Calculated properties

Bi₃SbSe₆, 2D sheet | LAK (remark: doubtful: it includes the strain energy of another functional's geometry) | ΔH_f -0.25 eV/atom
hcp Re [P6₃/mmc], under an applied pressure of 2.5 GPa | r²SCAN | density of electronic states g(E) within roughly 0.2 eV on either side of the Fermi level 0.796 states/eV per atom | avg. Fermi velocity v_F 5.763 10⁵ m/s | melting temperature T_m 2950 K [observed: Re (P63/mmc) at ambient pressure: melting point 3180 °C, or 3453 K (approximate)]
NbSSe [P6̄m2], ε_[0001] = -3%, uniaxial | LDA (remark: doubtful) | density of electronic states g(E) within roughly 0.4 eV on either side of the Fermi level 0.701 states/eV per atom
Fe₆Co₅Ni [Pmmm], under uniaxial strain of +1.6% in the [010] direction, other dimensions fixed | PBE | average nearest-neighbor distance 2.473 Å | shortest Co–neighbor distance in the first coordination shell 2.468 Å | largest Co–ligand distance in the first coordination shell 2.484 Å
ordered Ga₀.₇₅Al₀.₂₅P₀.₂₅As₀.₇₅ [Amm2], ε_[010] = +0.8%, uniaxial | PBE | a-axis length 4.021 Å | lattice parameter b 8.104 Å | c 11.32 Å | density 4.429 g/cc | average nearest-neighbor distance 2.441 Å | shortest Al–neighbor distance in the first coordination shell 2.458 Å
LiCa2GaO4 [P4/mmm] | MACE-MPA-0 (machine-learned potential) | Hill-averaged shear modulus G_H 53.09 GPa | E_Hill 135.1 GPa | elastic tensor component C11 245.2 GPa | elastic tensor component C12 120.4 GPa | elastic tensor component C13 24.15 GPa | elastic tensor component C33 138.2 GPa
modified-fluorite RuO₂ | LDA | density of electronic states g(E) within roughly 0.4 eV on either side of the Fermi level 0.464 states/eV per atom | Hill-averaged shear modulus G_H 171.9 GPa | E_Hill 441.0 GPa | elastic tensor component C11 539.4 GPa | elastic tensor component C12 238.3 GPa | elastic tensor component C44 187.8 GPa [observed: C44 144 GPa (Brillouin scattering)]
CdS [P63mc], on the lattice of CdSe | Stillinger-Weber (force field) | Hill-averaged shear modulus G_H 36.07 GPa | E_Hill 85.23 GPa | elastic tensor component C11 94.58 GPa | elastic tensor component C12 21.65 GPa | elastic tensor component C13 17.59 GPa | elastic tensor component C33 98.62 GPa [observed: unstrained CdS (P63mc): Young's modulus 45 GPa, C12 53.2 GPa; unstrained CdS (hexagonal, P63mc): shear modulus 15 GPa (polycrystal, 293 K), C11 85.65 GPa (single crystal, 298 K), C13 46.2 GPa (single crystal); unstrained CdS (wurtzite, P63mc): C33 91.83 GPa (single crystal, 300 K, adiabatic)]